Calculated properties

Q: What does r²SCAN give for a neutral Ni-on-Y antisite in MgYNi4 (space group F-43m) (24-atom cell)?
A: The average outward displacement of the defect's nearest neighbors is -0.104 Å and the maximum change in position of a host atom is 0.270 Å.

Task: estimate the HSE06 result for Sb replacing S in ordered ZnS<sub>0.25</sub>Se<sub>0.75</sub> (space group No. 215) (1 in 4) (remark: doubtful: it includes the strain energy of another functional's geometry).
Answer: ΔE<sub>sub</sub> 3.25 eV

Task: estimate the LDA result for Cd replacing Al in U<sub>3</sub>Fe<sub>2</sub>NiAl<sub>3</sub> (space group No. 189) (1 in 9).
Answer: DOS within ~0.4 eV of E<sub>F</sub> 1.758 states/eV per atom, spin polarisation near the Fermi level 33.02 %, total spin moment m<sub>s</sub> of the cell 8.222 μB and largest single-site spin moment (m<sub>max</sub>) 1.131 μB

Q: What does SOGGA give for a neutral Fr interstitial in Fr<sub>2</sub>HCl (space group No. 166) (28-atom cell, from the pure elements) (remark: doubtful: it includes the strain energy of another functional's geometry)?
A: The defect formation enthalpy ΔH<sub>f</sub> is 1.76 eV.

Q: What does PBEsol give for PtAg<sub>2</sub>Cu<sub>4</sub> (space group No. 160)?
A: The second-order elastic constant C<sub>33</sub> is 242.5 GPa, the second-order elastic constant C<sub>44</sub> is 40.76 GPa, the ν<sub>VRH</sub> is 0.361, the polycrystalline P-wave velocity is 4.442 km/s, the polycrystalline shear wave velocity is 2.074 km/s and the elastic Debye temperature θ<sub>D</sub> is 291.5 K.

Q: What does PET-OMat-S (machine-learned potential) give for Co<sub>2</sub>Pd<sub>2</sub>Ni (space group No. 160)?
A: The volume is 12.8 Å³/atom.

Task: estimate the HSE06 result for a (11-20)-oriented Hf<sub>2</sub>Ta<sub>2</sub>CN<sub>3</sub> surface (space group No. 164) (4.6 Å film).
Answer: calculated energy gap 0.00 eV

Q: What does PBEsol give for Cd3ZnSSe3 (space group Amm2)?
A: The density is 5.401 g cm⁻³, the average nearest-neighbor distance ⟨d<sub>NN</sub>⟩ is 2.512 Å, the lattice parameter a is 4.156 Å, the length of lattice vector b is 8.396 Å, the cell length c is 11.84 Å and the average distance d<sub>avg</sub> from Se to the 4 nearest atoms is 2.588 Å.

Task: estimate the PBEsol result for Ca<sub>2</sub>MgO<sub>3</sub> (space group No. 164).
Answer: elastic Debye temperature θ<sub>D</sub> 691.9 K

Q: What does HSE06 give for a (1 1 0)-oriented MgHN surface (space group No. 40) (7.0 Å film)?
A: The γ<sub>surf</sub> is 1.01 J/m².

Q: What does rigid-ion Morse (force field) give for MgZnSnO<sub>4</sub> (space group No. 74)?
A: The volume is 11.5 Å³/atom.

Task: estimate the r²SCAN result for TaMo (space group No. 139).
Answer: DOS within ~0.2 eV of E<sub>F</sub> 0.588 states/eV per atom

Q: What does HSE06 give for ScMnRuSi2 (space group I-4m2)?
A: The magnetization M is 0.58 μB per atom.

Task: estimate the PBEsol result for LaPt<sub>3</sub>Sn (space group No. 99).
Answer: DOS within ~0.4 eV of E<sub>F</sub> 0.405 states/eV per atom

Task: estimate the HSE06 result for Sb replacing W (next to 1 C and 5 N) in NbW<sub>3</sub>CN<sub>3</sub> (space group No. 8) (1 in 9) (remark: doubtful: it includes the strain energy of another functional's geometry).
Answer: ΔE<sub>sub</sub> 4.14 eV

Task: estimate the HSE06 result for a (1 0 0)-oriented CaMn<sub>4</sub>Ge<sub>6</sub> surface (space group No. 121) (9.5 Å film) (remark: doubtful).
Answer: E<sub>vac</sub> − E<sub>F</sub> 4.23 eV

Task: estimate the HSE12 result for a two-dimensional structure of Hf<sub>2</sub>SnSe<sub>6</sub> (space group No. 162) (4 layers).
Answer: IP 6.51 eV

Task: estimate the HISS result for the (10-10) surface of Hf6ZnSn2 (space group P-62m) (6.6 Å film) (remark: doubtful: it includes the strain energy of another functional's geometry).
Answer: γ<sub>surf</sub> 2.11 J/m²

Q: What does HISS give for Mo<sub>3</sub>S<sub>2</sub>Se<sub>4</sub> (space group No. 8)?
A: The calculated minimum direct energy gap is 2.004 eV and the hole effective mass m<sub>h</sub>* harmonically averaged over directions is 0.741 m0.

Q: What does TM give for Mn substituting for Mo in TiMoNi2Al4 (space group Pmm2) (1 in 4)?
A: The DOS within ~0.4 eV of E<sub>F</sub> is 0.689 states/eV per atom, the spin polarisation near the Fermi level is 0.89 %, the total spin moment m<sub>s</sub> of the cell is 3.253 μB and the largest single-site spin moment (m<sub>max</sub>) is 2.642 μB.

Task: estimate the HSE06 result for the (100) surface of La2RhAl4Ge2 (space group I4/mmm) (4.3 Å film).
Answer: DOS within ~0.2 eV of E<sub>F</sub> 0.306 states/eV per atom

Task: estimate the evGW0@r2SCAN result for a neutral F vacancy (site 1 of 4) in InNH5OF4 (space group P-1) (24-atom cell).
Answer: calculated maximum bandgap in the neighbourhood of the Fermi energy 3.336 eV and calculated HOMO-LUMO gap 3.017 eV

Q: What does HSE06 give for CaPb<sub>2</sub>SnTe<sub>4</sub> (space group No. 10) (remark: doubtful)?
A: The electron effective mass is 0.13 m0.

Q: What does HSE06 give for a neutral O-site vacancy (1-fold site) in zinc metavanadate (ZnV<sub>2</sub>O<sub>6</sub>) (space group No. 38) (36-atom cell)?
A: The calculated maximum bandgap in the neighbourhood of the Fermi energy is 1.746 eV, the calculated HOMO-LUMO gap is 1.074 eV, the total spin moment m<sub>s</sub> of the cell is 2 μB and the largest single-site spin moment (m<sub>max</sub>) is 1.134 μB.
Measurements on undoped ZnV2O6 (C2/m) find a band gap of 2.09 eV (powder, diffuse reflectance).

Q: What does HSE06 give for a (010) film of Sr2ScSbO6 (about 11 Å thick, with Se for the outermost O)?
A: The IP is 6.50 eV.

Task: estimate the BEEF-vdW result for Sc<sub>3</sub>RuCo<sub>2</sub>Sn<sub>3</sub> (space group No. 189).
Answer: magnetization M 0.05 μB per atom

Q: What does PBEsol+DMFT give for a (1 1 0)-oriented TiMnRuSn surface (space group No. 216) (4.3 Å film)?
A: The calculated energy gap is 0.00 eV.

Q: What does PBEsol+SOC give for W replacing Mg in magnesium sesquicarbide (Mg<sub>2</sub>C<sub>3</sub>) (space group No. 12) (1 in 16) (remark: doubtful: the moment doesn't fit the electron count, so bands are partly filled on this k-mesh)?
A: The total spin moment m<sub>s</sub> of the cell is 1.09 μB, the largest single-site spin moment (m<sub>max</sub>) is 0.660 μB and the largest absolute orbital contribution to an atom's magnetic moment is 0.044 μB.

Q: What does SG4 give for Si substituting for Ga in MgLaPd2Ga (space group I-4m2) (1 in 5)?
A: The DOS within ~0.4 eV of E<sub>F</sub> is 0.597 states/eV per atom.

Task: estimate the EAM (force field) result for TiCu<sub>5</sub> (space group No. 216).
Answer: volume 13.1 Å³/atom

Task: estimate the vdW-DF-C09 result for a (0001)-oriented Nb<sub>3</sub>Se<sub>4</sub> surface (space group No. 176) (8.6 Å film) (remark: doubtful: it includes the strain energy of another functional's geometry).
Answer: γ<sub>surf</sub> 1.36 J/m²

Task: estimate the r²SCAN result for a (0 0 1)-oriented ordered Sn<sub>0.5</sub>Ge<sub>0.25</sub>Si<sub>0.25</sub> surface (space group No. 11) (14.0 Å film, hydrogen-capped).
Answer: slab thickness between the outermost non-H nuclei 11.32 Å and closest contact distance among atoms other than hydrogen 2.389 Å